First-principles data

Within PW91, a sheet of SnBiSbTe4 is found to have a calculated band gap Eg of 0.71 eV.
Within HSE06@PBE, the cadmium zinc tin oxide CdZnSn2O6 (R3, no. 146) (R3 ordering, 46% unlike pairs) is found to have a calculated band gap Eg of 2.92 eV.
Li2CuAl3O6 (C2/m) was studied in DFT (r2SCAN), where its calculated band gap Eg equals 2.68 eV.
BiAlO3 (R-3c) was studied in DFT (LDA), where its calculated band gap Eg equals 2.52 eV.
Within DFT-PBE, SrNaIn2 (Fm-3m) (-2.4% uniaxial strain along [110], other dimensions held) is found to have a calculated band gap Eg of 0.00 eV.
the magnesium vanadium oxide MgV2O6 (C2/m, no. 12) (pressurized to 8 GPa) was studied in DFT (LDA), where its calculated band gap Eg equals 2.41 eV.
Within DFT-PBE, the lithium lanthanum yttrium arsenide Li6LaYAs4 (P2/m, no. 10) is found to have a calculated band gap Eg of 0.31 eV.
intermetallic InAl2Bi3 (P3m1, no. 156) was studied in B3PW91, where its calculated band gap Eg equals 0.00 eV.
Within PBE0@PBE, the hafnium zirconium oxide HfZrO4 (Pc, no. 7) is found to have a calculated band gap Eg of 6.42 eV.
GaInP2 (P3m1) was studied in HSE03, where its calculated band gap Eg equals 1.31 eV. Experiment gives GaInP2 (alloy, F-43m) a band gap of 1.9 eV (295 K).
Within DFT-PBE, intermetallic NbW2Mo2 (Fmm2, no. 42) (+1.5% biaxial strain parallel to (001)) is found to have a calculated band gap Eg of 0.00 eV.
In2Al3BN6 (P3m1) was studied in hybrid DFT (HSE06), where its calculated band gap Eg equals 1.09 eV.
intermetallic AuCuAl4 (I422, no. 97) (+2% uniaxial deformation along [001], cell otherwise fixed) was studied in DFT-PBE, where its calculated band gap Eg equals 0.00 eV.
the tantalum niobium oxide TaNbO5 (Cm, no. 8) ((001) in-plane biaxial strain of -2.25%, no out-of-plane cell relaxation) was studied in HSE06@PBE, where its calculated band gap Eg equals 4.86 eV.
Within GFN1-xTB (tight binding), SnPt3Se8 (C2/m) (+1% biaxial strain in the (100) plane) is found to have a calculated band gap Eg of 0.00 eV.
the hafnium tin oxide HfSn3O8 (Pmmm, no. 47) was studied in HSEsol, where its calculated band gap Eg equals 2.93 eV.
wurtzite GaN (P63mc) (-2% biaxial strain in the (0001) plane) was studied in DFT (LDA), where its calculated band gap Eg equals 2.01 eV. In experiments on unstrained GaN (hexagonal, P63mc), the band gap is 3.4 eV.
CdS (P63/mmc) was studied in hybrid DFT (HSE06), where its calculated band gap Eg equals 1.63 eV. In the lab, CdS (P63mc) shows a band gap of 2.58 eV (at 1.3 K).
Within DFT-PBE, Li2TaNbO6 (R-3) (+3% biaxial strain in the (0001) plane) is found to have a calculated band gap Eg of 2.76 eV.
SnSi3O8 (Cmmm) (+2% biaxial strain in the (001) plane) was studied in HSE06@PBE, where its calculated band gap Eg equals 4.82 eV.
intermetallic Ti2PtNiSn2 (R3m, no. 160) was studied in DFT-PBE, where its calculated band gap Eg equals 0.62 eV.
Within DFT (LDA), the zirconium platinum germanide ZrPtGe (F-43m, no. 216) is found to have a calculated band gap Eg of 1.26 eV.
Within HSE06@PBE, the gallium aluminum nitride GaAlN2 (P3m1, no. 156) is found to have a calculated band gap Eg of 3.99 eV.
Within mBJ, MgZn5O6 (P3m1) (+2% biaxial strain in the (0001) plane) is found to have a calculated band gap Eg of 2.75 eV.